{"formula": "rhombohedral Hf3CrN4", "sg": "#166", "xc": "hybrid DFT (HSE06)", "largest spin moment on one atom [μB]": 2.357}
{"formula": "Mg2MnN3", "sg": "P-1", "case": "-3% uniaxial strain along [001]", "xc": "hybrid DFT (HSE06)", "largest spin moment on one atom [μB]": 1.687}
{"formula": "tetragonal nickel monoxide", "sg": "#139", "case": "↑↑↓ spin order", "xc": "HSEsol", "largest spin moment on one atom [μB]": 1.679, "experimental value": "NiO (Fm-3m): ordered moment = 1.81 μB (for Ni, neutron diffraction)"}
{"formula": "trigonal KYCoCl6", "sg": "#149", "xc": "DFT (LDA)", "largest spin moment on one atom [μB]": 2.383}
{"formula": "trigonal CsNiRhCl6", "sg": "#162", "case": "+1.5% shear deformation between [11-20] and [1-100]", "xc": "DFT (PBEsol)", "largest spin moment on one atom [μB]": 1.223, "energy relative to the unstrained cell [meV/atom]": 0.042, "shear stress [GPa]": 0.076}
{"formula": "hexagonal cerium tribromide", "sg": "#176", "xc": "PBEsol+SOC", "largest spin moment on one atom [μB]": 0.925, "largest orbital moment on one atom, in size [μB]": 0.870}
{"formula": "tetragonal GdBi2O4Cl", "sg": "#123", "case": "-1% (001) biaxial strain", "xc": "AM05+U", "largest spin moment on one atom [μB]": 6.858}
{"formula": "rhombohedral GaCoF6", "sg": "#148", "case": "using the CrCoF6 cell parameters", "xc": "WC", "largest spin moment on one atom [μB]": 3.116}
{"formula": "rhombohedral CsTmS2", "sg": "#166", "case": "+2% (0001) biaxial strain", "xc": "LDA (VWN)", "largest spin moment on one atom [μB]": 1.619}
{"formula": "monoclinic Rb2TlTb3S6", "sg": "#12", "case": "at 1 GPa", "xc": "DFT (r2SCAN)", "largest spin moment on one atom [μB]": 5.809}
{"formula": "cubic Mn3B7O13Br boracite", "case": "↑↑↓ spin order", "xc": "hybrid DFT (HSE06)", "largest spin moment on one atom [μB]": 4.196, "energy relative to the parallel start [meV per Mn atom]": -0.339}
{"formula": "hexagonal manganese disulfide", "sg": "#186", "case": "spin-parallel state", "xc": "r2SCAN+rVV10", "largest spin moment on one atom [μB]": 3.168, "experimental value": "MnS2 (pyrite, Pa-3): ordered moment = 5 μB (for Mn)"}
{"formula": "triclinic MnC18N5H16O4", "sg": "#2", "case": "+3% [001] uniaxial strain", "xc": "r2SCAN+SOC", "largest spin moment on one atom [μB]": 3.647, "largest orbital moment on one atom, in size [μB]": 0.016}
{"formula": "tetragonal Ti2CoN2", "sg": "#139", "xc": "r2SCAN-L", "remark": "doubtful", "largest spin moment on one atom [μB]": 0.745}
{"formula": "triclinic Li2PbMnCl6", "sg": "#2", "case": "↑↑↓ spin order", "xc": "hybrid DFT (HSE06)", "largest spin moment on one atom [μB]": 4.548, "energy relative to the parallel start [meV per Mn atom]": -0.207}
{"formula": "trigonal Cs2Li4ReO6", "sg": "#164", "xc": "TASK", "largest spin moment on one atom [μB]": 0.844}
{"formula": "monoclinic MnNiV2O7", "sg": "#5", "case": "-4.5% [001] uniaxial strain", "xc": "hybrid DFT (HSE06)", "remark": "not the ground state; doubtful: it relaxed to a cell whose proportions differ from the given one's by over 8%", "largest spin moment on one atom [μB]": 4.363, "energy relative to the unstrained cell [meV/atom]": 7.490, "uniaxial stress, positive in tension [GPa]": -4.076}
{"formula": "monoclinic NiVO4", "sg": "#12", "case": "+3% [010] uniaxial strain", "xc": "hybrid DFT (HSE06)", "largest spin moment on one atom [μB]": 0.943}
{"formula": "tetragonal KNaLiNiO2", "sg": "#119", "xc": "hybrid DFT (HSE06)", "largest spin moment on one atom [μB]": 0.795}
{"formula": "tetragonal BaCaMnO4", "sg": "#107", "case": "+1.5% [001] uniaxial strain", "xc": "DFT (r2SCAN)", "largest spin moment on one atom [μB]": 2.561}
{"formula": "trigonal Cs2LiCoF6", "sg": "#164", "xc": "DFT (r2SCAN)", "largest spin moment on one atom [μB]": 3.105}
{"formula": "rhombohedral PtNi3O6", "sg": "#146", "xc": "r2SCAN+rVV10", "remark": "not the ground state", "largest spin moment on one atom [μB]": 1.566}
{"formula": "monoclinic VPtS2Se2", "sg": "#6", "xc": "OFR2", "largest spin moment on one atom [μB]": 1.161}
{"formula": "triclinic copper metavanadate", "sg": "#2", "xc": "PBEsol+SOC", "largest spin moment on one atom [μB]": 0.563, "largest orbital moment on one atom, in size [μB]": 0.046, "experimental value": "ordered moment = 0.7 μB (triclinic, for Cu, 0 K, powder neutron diffraction with NMR extrapolation)"}
{"formula": "monoclinic NaCrHfTe4", "sg": "#8", "case": "spin-polarized, FM", "xc": "r2SCAN+rVV10", "largest spin moment on one atom [μB]": 3.292}
{"formula": "trigonal BaScRhO6", "sg": "#163", "case": "ε_biax = -3% in the (0001) plane, all other strains zero", "xc": "hybrid DFT (HSE06)", "largest spin moment on one atom [μB]": 1.162}
{"formula": "Na2CdMnCl6", "sg": "R3", "xc": "DFT (PBEsol)", "largest spin moment on one atom [μB]": 4.399, "magnetocrystalline anisotropy (positive for an easy axis) [meV/atom]": -0.002, "magnetocrystalline anisotropy per volume (positive for an easy axis) [MJ/m³]": -0.012, "orbital moment of the most magnetic element [μB]": 0.003}
{"formula": "monoclinic iron(II) pyrophosphate", "sg": "#12", "xc": "PBE0", "largest spin moment on one atom [μB]": 3.522}
{"formula": "SnV2S6", "sg": "C2/m", "case": "spins alternating (010) planes", "xc": "r2SCAN+D3(BJ)", "largest spin moment on one atom [μB]": 0.897, "energy relative to the ferromagnetic start [meV per V atom]": 120.3}
{"formula": "cubic CsRbCdNiF6", "sg": "#216", "case": "antiferromagnetic order between adjacent (001) planes", "xc": "DFT (PBEsol)", "largest spin moment on one atom [μB]": 1.653, "energy relative to the ferromagnetic start [meV per Ni atom]": -16.23}
{"formula": "orthorhombic BaEr2PdO5", "sg": "#71", "xc": "HSEsol", "largest spin moment on one atom [μB]": 2.971}
{"formula": "tetragonal RbMnSb", "sg": "#129", "xc": "SCAN", "largest spin moment on one atom [μB]": 4.217, "experimental value": "ordered moment = 4.22 μB (powder, for Mn, 9.9 K, neutron diffraction)"}